We ran DFT-r2SCAN on TiGeO4 in Cmmm (at 5 GPa) (remark: doubtful: two programs disagree under PBEsol) and found that its average κL at room temperature is 27.80 W/(m K) and its direction-averaged lattice contribution to the thermal conductivity at room temperature with every element isotopically pure is 28.44 W/(m K).
In the lab, unstrained SnO2 (P42/mnm) shows a thermal conductivity of 30.3 W/(m K) (ceramic, 311 K, 98% SnO2, bulk density 6.62 g/cm3) and a thermal conductivity of 98 W/(m K) (along c, 300 K). In the lab, unstrained SnO2 (rutile, P42/mnm) shows a thermal conductivity of 55 W/(m K) (in the basal plane). We ran PET-OMat-S (machine-learned potential) on rutile SnO2 in P42/mnm (+1.2% biaxial strain in the (110) plane) and found that its average κL at room temperature is 30.48 W/(m K), its κL (⊥ c, 300 K) is 25.47 W/(m K), its lattice thermal conductivity in the c direction at room temperature is 40.51 W/(m K) and its direction-averaged lattice contribution to the thermal conductivity at room temperature with every element isotopically pure is 31.88 W/(m K).
In experiments on CuAlO2 (delafossite, R-3m), the thermal conductivity is 3.5 W/(m K) (298 K, bulk material) and the thermal conductivity is 3.5 W/(m K) (298 K). We ran DFT-PBEsol on 2H-CuAlO2 in P63/mmc and found that its average κL at room temperature is 60.99 W/(m K), its κL (⊥ c, 300 K) is 54.19 W/(m K), its lattice thermal conductivity in the c direction at room temperature is 74.60 W/(m K) and its direction-averaged lattice contribution to the thermal conductivity at room temperature with every element isotopically pure is 61.83 W/(m K).
Experiment gives unstrained CdS (P63mc) a thermal conductivity of 15.91 W/(m K) (298 K) and a thermal conductivity of 20 W/(m K) (along c, 300 K). Experiment gives unstrained CdS (greenockite, P63mc) a thermal conductivity of 14 W/(m K) (in the basal plane). When hexagonal CdS (+1% uniaxial strain along [0001]) is calculated with PET-OMat-S (machine-learned potential), the average κL at room temperature is 15.36 W/(m K), the κL (⊥ c, 300 K) is 14.64 W/(m K), the lattice thermal conductivity in the c direction at room temperature is 16.78 W/(m K) and the direction-averaged lattice contribution to the thermal conductivity at room temperature with every element isotopically pure is 16.05 W/(m K).
Measurements on ZnSe (F-43m) find a thermal conductivity of 19 W/(m K) (sphalerite). We ran DFT-PBEsol on ZnSe and found that its average κL at room temperature is 19.53 W/(m K) and its direction-averaged lattice contribution to the thermal conductivity at room temperature with every element isotopically pure is 20.58 W/(m K).
We ran DFT-r2SCAN on LiZrRuBi in F-43m and found that its average κL at room temperature is 8.933 W/(m K) and its direction-averaged lattice contribution to the thermal conductivity at room temperature with every element isotopically pure is 9.252 W/(m K).
When ordered Mg0.75Zn0.25O in Pmm2 (+3% biaxial strain in the (001) plane) is calculated with DFT-r2SCAN, the average κL at room temperature is 19.45 W/(m K) and the direction-averaged lattice contribution to the thermal conductivity at room temperature with every element isotopically pure is 20.00 W/(m K).
We ran PET-MAD-S 1.6+D3(BJ) (machine-learned potential) on HfS2 in R-3m and found that its average κL at room temperature is 12.67 W/(m K), its κL (⊥ c, 300 K) is 17.79 W/(m K), its lattice thermal conductivity in the c direction at room temperature is 2.415 W/(m K) and its direction-averaged lattice contribution to the thermal conductivity at room temperature with every element isotopically pure is 12.77 W/(m K).
In the lab, Ge0.25Si0.75 (alloy, amorphous) shows a thermal conductivity of 0.76 W/(m K) (298 K, sputtered film, out-of-plane). We ran PET-OMAD-S (machine-learned potential) on ordered Ge0.25Si0.75 in P-4m2 (-0.75% biaxial strain in the (001) plane) and found that its average κL at room temperature is 66.52 W/(m K), its κL (⊥ c, 300 K) is 68.75 W/(m K), its lattice thermal conductivity in the c direction at room temperature is 62.05 W/(m K) and its direction-averaged lattice contribution to the thermal conductivity at room temperature with every element isotopically pure is 73.39 W/(m K).
When Sr2CN2F2 in P-3m1 is calculated with DFT-r2SCAN (remark: doubtful: two programs disagree under PBEsol), the average κL at room temperature is 5.604 W/(m K), the lattice thermal conductivity in the c direction at room temperature is 3.703 W/(m K) and the direction-averaged lattice contribution to the thermal conductivity at room temperature with every element isotopically pure is 5.615 W/(m K).
When cinnabar-type HgO is calculated with PET-MAD-S 1.6+D3(BJ) (machine-learned potential), the average κL at room temperature is 2.317 W/(m K), the κL (⊥ c, 300 K) is 2.096 W/(m K), the lattice thermal conductivity in the c direction at room temperature is 2.760 W/(m K) and the direction-averaged lattice contribution to the thermal conductivity at room temperature with every element isotopically pure is 2.329 W/(m K).
As measured, ZnS (cubic, F-43m) has a thermal conductivity of 27 W/(m K) (single crystal, undoped). As measured, ZnS (wurtzite, P63mc) has a thermal conductivity of 27 W/(m K) (in the basal plane). As measured, ZnS (zincblende, F-43m) has a thermal conductivity of 0.26 W/(cm K) (300 K). When wurtzite ZnS in P63mc is calculated with DFT-PBEsol, the average κL at room temperature is 41.30 W/(m K), the κL (⊥ c, 300 K) is 40.75 W/(m K), the lattice thermal conductivity in the c direction at room temperature is 42.41 W/(m K) and the direction-averaged lattice contribution to the thermal conductivity at room temperature with every element isotopically pure is 47.07 W/(m K).